Q: What does GGA-PBEsol give for Rh1 Sr2 Zn1 (Amm2)?
A: The compression modulus is 34 GPa.

Task: estimate the r²SCAN result for Au1 P2 Si1 (P$\bar{4}$m2).
Answer: average DOS within approximately ±0.2 eV of the Fermi level 0.389 states/eV per atom, average electron speed at the Fermi level 4.406 10⁵ m/s, free-carrier plasma energy averaged over all directions 3.471 eV, intraband plasma energy for polarisation parallel to the basal plane 3.777 eV, c-axis unscreened plasma energy 2.761 eV and ρ$_{0λ}$ averaged over transport directions 20.58 10⁻¹⁶ Ω m²

Q: What does SevenNet-l3i5 (machine-learned potential) give for Al1 As1 B2 P2 (I$\bar{4}$m2)?
A: The compression modulus is 137 GPa.

Q: What does MEAM (force field) give for 2H-AlN (uniaxially strained by +1% along [0001])?
A: The lowest zone-center optical phonon frequency (negative if imaginary) is 187.2 cm⁻¹.

Task: estimate the r²SCAN result for Ag2 La1 (I4/mmm).
Answer: average DOS within approximately ±0.2 eV of the Fermi level 0.561 states/eV per atom, average electron speed at the Fermi level 5.452 10⁵ m/s, free-carrier plasma energy averaged over all directions 4.651 eV, intraband plasma energy for polarisation parallel to the basal plane 4.879 eV, c-axis unscreened plasma energy 4.158 eV and ρ$_{0λ}$ averaged over transport directions 14.15 10⁻¹⁶ Ω m²

Q: What does rSCAN give for Ba2 Ca1 Sn1 Te4 (P2/m) (remark: doubtful)?
A: The harmonic mean of the directional hole effective masses is 0.635 m_0.

Q: What does HSE give for Cu1 Hf1 Zr2 (P4/mmm) ((001) biaxial strain, ε$_∥$ = +1.6%, ε$_⊥$ = 0)?
A: The average DOS within approximately ±0.2 eV of the Fermi level is 0.626 states/eV per atom, the average electron speed at the Fermi level is 3.059 10⁵ m/s, the strain energy per atom is 7.601 meV/atom and the mean in-plane normal stress in the tension-positive convention is 3.534 GPa.

Task: estimate the r²SCAN+D3(BJ)-ATM result for Al3 As2 Cu1 Se2 (P$\bar{4}$m2) (remark: without LO-TO splitting).
Answer: highest-frequency Γ mode without LO–TO splitting 408 cm⁻¹

Q: What does DFT-LDA give for Br5 Cl1 Hf1 Rb2 (I4mm)?
A: The average ε$_∞$ is 3.381, the directionally averaged long-wavelength refractive index is 1.839 and the birefringence (n$_e$ − n$_o$) is -0.029.

Q: What does PET-OMat-S (machine-learned potential) give for Ir1 La2 (P$\bar{3}$m1) (remark: without LO-TO splitting)?
A: The highest-frequency Γ mode without LO–TO splitting is 131 cm⁻¹.

Q: What does BLYP give for Ag1 Mo1 Ni2 (Pmm2) (remark: doubtful: it includes the strain energy of another functional's geometry)?
A: The formation energy per atom is 0.30 eV/atom.

Q: What does r²SCAN give for As1 Au1 Sn1 (R3m)?
A: The ρ$_{calc}$ is 7.356 g/cm^3, the mean nearest-neighbour distance is 2.484 angstrom, the unit cell dimension a is 4.039 angstrom, the unit-cell parameter c is 18.72 angstrom and the mean distance between the tin site and the 4 closest atoms is 2.620 angstrom.

Task: estimate the DFT-LDA result for HfGe2 (P6222).
Answer: volume per atom 16.8 Å^3/atom
Experiment gives HfGe2 (Cmcm) a volume of 18.03 Å³/atom (diffraction).

Q: What does r²SCAN give for Ni2Ga2Sn (P-3m1)?
A: The lowest zone-center optical phonon frequency (negative if imaginary) is 95.23 cm⁻¹.

Task: estimate the HSE result for Cd1 Se1 (Fm$\bar{3}$m) ((001) biaxial strain, ε$_∥$ = +2%, ε$_⊥$ = 0).
Answer: strain energy per atom 8.533 meV/atom and mean in-plane normal stress in the tension-positive convention 2.794 GPa

Task: estimate the GGA-PBEsol result for C1 N1 V1 W1 (P3m1) (uniaxially strained by +1.6% along [11$\bar{2}$0]) (remark: doubtful).
Answer: intrinsic resistivity at 300 K 22.3 μΩ·cm

Q: What does WC give for Sc2 Se1 Te1 (P$\bar{6}$m2) (uniaxially strained by +4.5% along [0001])?
A: The average DOS within approximately ±0.2 eV of the Fermi level is 0.843 states/eV per atom and the average electron speed at the Fermi level is 2.795 10⁵ m/s.

Q: What does HSEsol give for Sn2Pt2S7Te (Cm) (+3.6% shear strain between [001] and [010])?
A: The calculated direct band gap is 1.369 eV.

Q: What does LDA (VWN) give for Ta2GeSi3 (P4mm)?
A: The average DOS within approximately ±0.2 eV of the Fermi level is 0.278 states/eV per atom.

Task: estimate the AM05 result for PtAg3 (Pm-3m) (+3% uniaxial strain along [111]).
Answer: average DOS within approximately ±0.2 eV of the Fermi level 0.303 states/eV per atom, strain energy per atom 6.654 meV/atom and uniaxial stress σ (positive in tension) 4.803 GPa

Task: estimate the MACE-MPA-0 (machine-learned potential) result for B1 Co2 (I4/mcm) (ε$_{biax}$ = +0.8% in the (001) plane).
Answer: lowest zone-center optical phonon frequency (negative if imaginary) 149.7 cm⁻¹

Q: What does WC give for Ge3 Pb3 Si2 (Pmm2) (remark: doubtful: it includes the strain energy of another functional's geometry)?
A: The formation energy per atom is 0.29 eV/atom.

Q: What does GGA-PBEsol give for Mg1 Pb1 S4 Sr2 (P2/m)?
A: The lowest zone-center optical phonon frequency (negative if imaginary) is 65.49 cm⁻¹, the average ε$_∞$ is 6.424 and the directionally averaged long-wavelength refractive index is 2.534.

Q: What does HSE give for B2 N1 P1 (P$\bar{4}$m2) (uniaxially strained by +2% along [001])?
A: The calculated band gap is 1.53 eV.

Q: What does DFT-LDA give for Ba3 S2 Se1 (P$\bar{3}$m1) (keeping the Pb$_3$S$_2$Se lattice)?
A: The calculated direct band gap is 1.333 eV.

Task: estimate the GGA-PBEsol result for Ag2 O3 (Fdd2) (ε$_{biax}$ = -1% in the (100) plane) (remark: without LO-TO splitting).
Answer: highest-frequency Γ mode without LO–TO splitting 586 cm⁻¹

Task: estimate the DFT-LDA result for Rb4Au4Se2TeS (Imm2).
Answer: formation energy per atom -0.68 eV/atom

Q: What does GGA-PBEsol give for In2 N5 Sc2 Y1 (R$\bar{3}$m) (ε$_{biax}$ = -1.5% in the (0001) plane)?
A: The strain energy per atom is 7.770 meV/atom and the mean in-plane normal stress in the tension-positive convention is -6.671 GPa.

Q: What does MS-PBEl give for cubic LaH$_2$ (ε$_{biax}$ = +1% in the (110) plane)?
A: The average DOS within approximately ±0.2 eV of the Fermi level is 0.309 states/eV per atom, the average electron speed at the Fermi level is 5.264 10⁵ m/s, the strain energy per atom is 1.126 meV/atom and the mean in-plane normal stress in the tension-positive convention is 1.312 GPa.

Q: What does r²SCAN give for CsRb2YI6 (R3)?
A: The formation energy per atom is -1.85 eV/atom.

Q: What does GGA-PBEsol give for Tl3TaTe4 (I-43m)?
A: The lowest zone-center optical phonon frequency (negative if imaginary) is 21.88 cm⁻¹ and the birefringence (n$_e$ − n$_o$) is 0.000.

Task: estimate the rVV10 result for SnCl2 (C2/m).
Answer: volume per atom 27.7 Å^3/atom
In experiments on SnCl2 (Pnma), the volume is 26.49 Å³/atom (diffraction).